{"formula": "2H-GaS", "case": "Ge_S, 1 in every 16 substituted", "xc": "HSE06+D3(BJ)", "remark": "doubtful", "theoretical width of the largest electronic gap close to E_F [eV]": 0.738, "experiment": "undoped GaS (P63/mmc): band gap 2.5 eV"}
{"formula": "alpha′-Ga2S3", "sg": "Cc", "case": "Sb_Ga (site 1 of 2), 1 in every 24 substituted", "xc": "evGW0@PBEsol", "theoretical width of the largest electronic gap close to E_F [eV]": 2.799, "theoretical energy gap between occupied and unoccupied states [eV]": 2.799, "experiment": "undoped Ga2S3 (Cc): band gap 3.4 eV"}
{"formula": "SiSSe", "sg": "P-1", "case": "As_S, 1 in every 12 substituted", "xc": "DD-r2SCANH", "remark": "doubtful", "theoretical width of the largest electronic gap close to E_F [eV]": 2.510}
{"formula": "Li2TiTeO6", "sg": "R3", "case": "Zr substituting for Ti, 1 in 4", "xc": "hybrid DFT (HSE06)", "theoretical width of the largest electronic gap close to E_F [eV]": 4.055, "theoretical energy gap between occupied and unoccupied states [eV]": 4.055, "experiment": "undoped Li2TiTeO6 (Pnn2): band gap 3.67 eV"}
{"formula": "InAl4P2As3", "sg": "Cm", "case": "V_P× (next to 2 Al and 2 In), 30 atoms per supercell", "xc": "hybrid DFT (HSE06)", "theoretical width of the largest electronic gap close to E_F [eV]": 1.419, "theoretical energy gap between occupied and unoccupied states [eV]": 0.000}
{"formula": "Zn2In2O5 (zinc indium oxide)", "sg": "R3m", "xc": "hybrid DFT (HSE06)", "theoretical width of the largest electronic gap close to E_F [eV]": 2.476, "theoretical energy gap between occupied and unoccupied states [eV]": 2.476, "experiment": "Zn2In2O5 (phase not stated): band gap 2.9 eV (3.6e+20 carriers per cm³)"}
{"formula": "Sc5AlN6 (scandium aluminum nitride)", "sg": "Pmmm", "case": "V_Al×, 48 atoms per supercell", "xc": "DFT (PBEsol)", "theoretical width of the largest electronic gap close to E_F [eV]": 0.258, "theoretical energy gap between occupied and unoccupied states [eV]": 0.000}
{"formula": "Pb2SnSe2Te", "sg": "P-3m1", "case": "V_Pb×, 24 atoms per supercell", "xc": "DD-RSH-CAM", "theoretical width of the largest electronic gap close to E_F [eV]": 0.287, "theoretical energy gap between occupied and unoccupied states [eV]": 0.287}